Experiment gives SnO2 (tetragonal, P42/mnm) a formation enthalpy of -580.7 kJ/mol (298 K). r2SCAN gives SnO₂ (#4) (remark: doubtful: it includes the strain energy of another functional's geometry) a ΔEf of -1.41 eV atom⁻¹. LAK gives Pb₂O₃ (#14) (remark: doubtful) a conduction-band effective mass of 1.46 m0. PBEsol gives Ge₂CN₄ (#41) (on the lattice of Si2CN4) a mean nearest-neighbor separation of 1.562 Å. PBE gives WMoN₂ (#12) (-1% uniaxial strain along [010]) a longest W bond length in the first coordination shell of 2.197 Å and a strain averaged over the two transverse directions of 0.247 %. PBE predicts that NbTiSi₄ (#22) (at 2.5 GPa) has an atomic volume of 14.2 Å3/atom. When unstrained SnS (orthorhombic, Pnma) is measured, the smallest direct gap is 1.3 eV. LDA gives alpha-SnS (#62) (+3% biaxial strain in the (100) plane) (remark: doubtful) a theoretical minimum direct energy gap of 1.009 eV. LDA predicts that Pb2PdHgO4 (P4/mmm) (remark: doubtful: it relaxed to a cell whose proportions differ from the given one's by over 8%) has a ΔEf of -0.90 eV atom⁻¹. r2SCAN predicts that W3Mn (R-3m) has a total magnetic moment per atom of 0.48 μ_B/atom. In the lab, AlSb (F-43m) shows a shear modulus of 32.5 GPa (isotropic average) and a Young's modulus of 83 GPa (polycrystal, 298 K). PBE+D3(BJ) gives wurtzite AlSb a polycrystalline shear modulus in the Voigt-Reuss-Hill approximation of 28.37 GPa, an E_Hill of 72.51 GPa, an elastic modulus C11 of 96.46 GPa, an elastic modulus C12 of 38.10 GPa and an elastic modulus C13 of 27.00 GPa. When unstrained Ca2SiO4 (P21/c) is measured, the volume is 12.37 Å³/atom (diffraction). MACE-MPA-0+D3(BJ) (machine-learned potential) predicts that Ca₂SiO₄ (#14) (-3% uniaxial strain along [100]) has an atomic volume of 13.5 Å3/atom. HSE06 gives LiMnO2 (P-1) (-3% biaxial strain in the (001) plane) a total magnetic moment per atom of 0.00 μ_B/atom. r2SCAN gives Ag₂CuSn (#6) a DOS within ~0.2 eV of EF of 0.262 states/eV per atom. PBE gives BaVS₃ (#194) (on the lattice of BaHfS3) a total magnetic moment per atom of 0.20 μ_B/atom. LDA gives Sc₃GaO₆ (#146) a theoretical band gap of 4.15 eV. HSEsol predicts that VCoSi (#216) (+3% biaxial strain in the (001) plane, other dimensions held) has a theoretical band gap of 1.36 eV. PBE+U gives Gd2Fe17C3 (R-3m) an atomic volume of 12.3 Å3/atom.